{"compound": "NaGaS2", "space_group": "P-6m2", "method": "LDA", "E_form [eV atom⁻¹]": -0.41}
{"compound": "HfNb5N6", "space_group": "P-6m2", "system": "uniaxial [11-20] strain of +1.2%", "method": "optB86b-vdW", "DOS within ~0.4 eV of EF [states/eV per atom]": 0.248}
{"compound": "CuPt-ordered InGaP2", "system": "(0001) plane strained biaxially by +1%", "method": "PET-OMAD-S (machine-learned potential)", "atomic volume [Å^3/atom]": 23.1}
{"compound": "anatase HfO2", "system": "(001) plane strained biaxially by -3%", "expt.": "unstrained HfO2 (phase not stated): density 10.108 g/cm³ (X-ray diffraction)", "method": "PBE", "unit cell dimension a [Å]": 3.885, "cell length c [Å]": 11.01, "crystal density [g/cm^3]": 8.416, "nearest-neighbor distance averaged over all atoms [Å]": 2.028, "shortest O nearest-neighbour distance [Å]": 2.028, "maximum distance from O to its first-shell neighbors [Å]": 2.167}
{"compound": "Pt3IrAl4", "space_group": "R3", "system": "+1% uniaxial strain along [0001]", "method": "r2SCAN+rVV10", "DOS within ~0.2 eV of EF [states/eV per atom]": 0.439, "energy difference ΔE with respect to the unstrained lattice [meV/atom]": 0.903, "stress along the uniaxial loading direction (positive for tension) [GPa]": 2.011}
{"compound": "In2GeHfO7", "space_group": "Cm", "method": "PBE", "atomic volume [Å^3/atom]": 14.8}
{"compound": "Al8PAs7", "space_group": "Pm", "method": "PBE", "calculated direct band gap [eV]": 1.467}
{"compound": "Pb2SSe", "space_group": "P4/mmm", "system": "(001) plane strained biaxially by +2.4%", "method": "SCAN", "atomic volume [Å^3/atom]": 28.9}
{"compound": "cubic perovskite PbSnO3", "expt.": "PbSnO3 (Fd-3m): band gap 2.8 eV (powder, UV-vis diffuse reflectance)", "method": "GW (G0W0@PBE)", "calculated bandgap [eV]": 2.18}
{"compound": "PtAgPb", "space_group": "Imma", "method": "PBE", "atomic volume [Å^3/atom]": 21.0}
{"compound": "Bi2Sb4Te9", "space_group": "P-3m1", "system": "(0001) plane strained biaxially by -1.5%", "method": "HSE06", "calculated direct band gap [eV]": 0.566}
{"compound": "Sr2HfTiO6", "space_group": "Pmm2", "system": "uniaxial [010] strain of +1%", "method": "PBEsol", "unit cell dimension a [Å]": 4.002, "length of lattice vector b [Å]": 8.012, "cell length c [Å]": 4.046, "crystal density [g/cm^3]": 6.369, "nearest-neighbor distance averaged over all atoms [Å]": 2.091, "shortest O nearest-neighbour distance [Å]": 1.842}
{"compound": "MnSb4", "space_group": "C2/m", "method": "PET-OMat-S (machine-learned potential)", "atomic volume [Å^3/atom]": 26.9}
{"compound": "Li3In", "space_group": "Fm-3m", "method": "LDA", "K0 [GPa]": 32}
{"compound": "NaLi2Sb", "space_group": "Fm-3m", "method": "r²SCAN", "softest optical mode frequency at q = 0 (negative if unstable) [cm⁻¹]": 138.5}
{"compound": "BiVS4", "space_group": "P-6m2", "system": "+2.4% [1-100] uniaxial strain, lateral dimensions fixed", "method": "PBE+D3(BJ)", "magnetic moment [μB/atom]": 0.14}
{"compound": "In3Ga2P4As", "space_group": "R3m", "method": "GFN1-xTB (tight binding)", "atomic volume [Å^3/atom]": 24.7}
{"compound": "In2NP", "space_group": "P3m1", "method": "PBE", "atomic volume [Å^3/atom]": 21.0}
{"compound": "HfSi4C5", "space_group": "R3m", "method": "PET-MAD-S 1.6 (machine-learned potential)", "E_form [eV atom⁻¹]": -0.22}
{"compound": "Ni8GeSi7", "space_group": "Cm", "system": "(001) plane strained biaxially by -1.6%", "method": "PBEsol", "DOS within ~0.4 eV of EF [states/eV per atom]": 0.271, "mean biaxial stress (tension positive) [GPa]": -4.642}
{"compound": "RhAl", "space_group": "Pm-3m", "system": "same cell size and shape as RhIn", "method": "PBEsol+SOC", "remark": "doubtful", "mean Fermi speed [10⁵ m/s]": 3.670}
{"compound": "Hf2ZrCN", "space_group": "R3m", "method": "r²SCAN", "atomic volume [Å^3/atom]": 14.7}
{"compound": "Li2Ti7Cr2O19", "space_group": "C2/m", "method": "PBE+U", "largest single-site spin moment (m_max) [Bohr magnetons]": 2.220}
{"compound": "HfGeO4", "space_group": "P-4m2", "method": "PBE", "remark": "doubtful", "hole effective mass mh* harmonically averaged over directions [mₑ]": 1.687}